[HSE06@PBE] triarsenic acid (space group P-1, triclinic), 2D form, 2 layers: computed band gap = 5.1 eV
[PBE] VCoSi (space group Pnma), (010) surface, 7.0 Å film: density of states within about 0.2 eV of the Fermi level = 1.288 states/eV per atom
[PBEsol] CuIr (space group P4/mmm): density of states within about 0.4 eV of the Fermi level = 1.343 states/eV per atom, Drude plasma energy (mean over directions) = 7.507 eV, Drude plasma energy (in the basal plane) = 8.084 eV, Drude plasma energy (along c) = 6.194 eV, resistivity times mean free path, ρλ (mean over directions) = 4.409 10⁻¹⁶ Ω m², resistivity times mean free path, ρλ (in the basal plane) = 4.041 10⁻¹⁶ Ω m²
[LDA] Hf3ZrMoWN6 (space group R3) (remark: doubtful: it includes the strain energy of another functional's geometry): energy of mixing from Hf3ZrMo2N6 and Hf3ZrW2N6 in the R3 structure = -1.652 meV/atom
[PBE] rhombohedral barium titanate, La-on-Ba substitution, under -1% of biaxial strain in the (0001) plane, 1 in 7: lattice constant a = 5.691 Å, lattice constant c = 6.981 Å, mean distance from the doped site to its 12 nearest neighbours = 2.775 Å, change in volume per atom = -1.891 %
[SevenNet-0 (machine-learned potential)] Ni₂Ga₃ (space group P-3m1, trigonal): volume = 14 Å³/atom; vs measured: volume = 13.89 Å³/atom (diffraction)
[PBEsol] HfZrSe₄ (space group R-3m, rhombohedral), (11-20) facet, 7.4 Å film: work function = 4.8 eV
[r²SCAN] CdI2-type hafnium diselenide, 2D form, 1 layer: ionization energy = 5.8 eV
[RPBE] D019 MoCo₃ (space group P6₃/mmc, hexagonal), (10-10) facet, 13.3 Å film: net moment = 0.4 μB/atom
[revPBE] tantalum carbide, thin (001)-oriented layer, about 11 Å thick, with Hf for the outermost Ta: work function = 3.1 eV
[LDA] calcium hexaboride (space group Pm-3m, cubic), (110) facet, 8.8 Å film: work function = 5.4 eV; vs measured: CaB6 (Pm-3m): work function = 2.86 eV (thermionic emission)
[PBEsol+D3(BJ)] 1T-SnSSe, 2D form, 1 layer (remark: doubtful): ionization energy = 6.2 eV
[rSCAN] Al₂NP (space group R3m, rhombohedral), (11-20) facet, 8.6 Å film: computed band gap = 1.0 eV
[PBE] MnVP₂ (space group Pmn2₁, orthorhombic) (remark: doubtful: it includes the strain energy of another functional's geometry): energy of formation = -0.7 eV/atom
[PBEsol] TiAl3-type NbGa₃, (100) facet, 3.8 Å film: density of states within about 0.2 eV of the Fermi level = 0.904 states/eV per atom
[MACE-MPA-0+D3(BJ) (machine-learned potential)] ScYO₃ (space group R32, rhombohedral): bulk modulus = 154 GPa